DFT results

At the r2SCAN+D3(BJ)-ATM level, Cu₂GeSTe₂ in Cm shows a volume of 23.4 Å³/atom.

According to PBEsol, hexagonal Mg₃BN₃ (remark: doubtful) has a static permittivity of 9.2.

According to HSE06, M'-type GdTaO₄ (-1% equibiaxial strain in (001)) (remark: without LO-TO splitting) has a top optical phonon of 828 cm-1.

According to r²SCAN, Cd₂MgZn₃S₂Se₄ in P1 has a volume of 24.1 Å³/atom.

At the r2SCAN+rVV10 level, β-TiBr₃ (at p = 1 GPa) (remark: doubtful: the k-mesh, or the interpolation on it, may be too coarse) shows a net moment of 0.04 μB/atom.

According to r²SCAN, Ca₂CdSbBi in Cmc2₁ has a mean electron mass of 0.30 m_e.

At the r²SCAN level, the copper mercury indium sulfide Cu₂HgIn₂S₅ in Cm shows an energy of formation of -0.57 eV/atom.

According to PBEsol, Ag3AsO4 in P-43n has an energy of formation of -0.60 eV/atom. As measured, it has a formation enthalpy of -634 kJ/mol (powder, 298 K, tabulated standard enthalpy).